HSE06 run on ZrTi3CrN5 in I4mm finished: net magnetic moment μ = 0.23 μ_B/atom
PBEsol run on α′-CoFe (remark: without LO-TO splitting) finished: maximum zone-center phonon frequency (no LO-TO splitting) = 258 cm⁻¹
PBE run on ordered Sn0.5Si0.125Ge0.375 in P3m1 finished: volume per atom = 29.3 A^3/atom
PBE run on TiVO4 in I-4m2 finished: formation energy = -2.68 eV per atom
PBE run on Cd2SnSe2Te in P3m1, at 3 GPa finished: (V − V0)/V0 = -5.009 %
vdW-DF-cx run on V2CSi in R-3m finished: density of states N(E) averaged over approximately EF ± 0.2 eV = 0.986 states/eV per atom, mean magnitude of the group velocity on the Fermi surface = 2.817 10⁵ m/s
PBEsol run on Ta3AlC2 in P63/mmc, -0.75% biaxial strain in the (10-10) plane finished: volume per atom = 12.9 A^3/atom; vs experimental value: unstrained Ta3AlC2 (P63/mmc): volume 13.18 Å³/atom (293 K, diffraction)
MACE-MPA-0 (machine-learned potential) run on YScO3 in Pm-3m finished: energy difference ΔE with respect to the R-3c phase = 383.9 meV per atom
r2SCAN run on In in I-43d, biaxially strained by -3% in the (001) plane finished: calculated bandgap = 0.00 eV; vs experimental value: unstrained In (I4/mmm): band gap 0 eV (a metal, no gap)
LDA run on CdI2-type HfSe2, biaxially strained by -3% in the (0001) plane finished: lowest Γ-point phonon frequency excluding acoustic modes (imaginary reported as negative) = 109.7 cm⁻¹
r²SCAN+D3(BJ)-ATM run on KLaHf2O6 in P4/mmm finished: formation energy = -3.58 eV per atom
PET-OMat-S (machine-learned potential) run on Au2AgSn in P-6m2 finished: formation energy = -0.06 eV per atom
r2SCAN run on ordered NaTa0.5Nb0.5O3 in Pmm2, at 6 GPa finished: calculated bandgap = 2.48 eV
GLLB-SC run on BaCaOSe in P4/mmm, at 3 GPa (remark: doubtful) finished: hole conductivity effective mass (directional harmonic mean) = 1.011 m₀
PET-OMat-S (machine-learned potential) run on Mn2FeCuSb2 in R3m finished: lowest Γ-point phonon frequency excluding acoustic modes (imaginary reported as negative) = 75.57 cm⁻¹
GFN1-xTB (tight binding) run on ordered W0.5Mo0.5S1.5Se0.5 in P3m1, biaxially strained by +2% in the (0001) plane finished: hole conductivity effective mass (directional harmonic mean) = 0.647 m₀, energy relative to the unstrained structure = 8.711 meV per atom, mean in-plane stress (negative in compression) = 3.826 GPa